According to GW (G0W0@PBE), cubic O3PbTi (Pm-3m, no. 221) (optimized from Pm-3m input geometry) has a theoretical direct band gap of 2.844 eV. According to HSEsol, rock-salt FNa (Fm-3m, no. 225) has a theoretical bandgap of 8.6 eV. When FNa (Fm-3m) is measured, the band gap is 11.5 eV.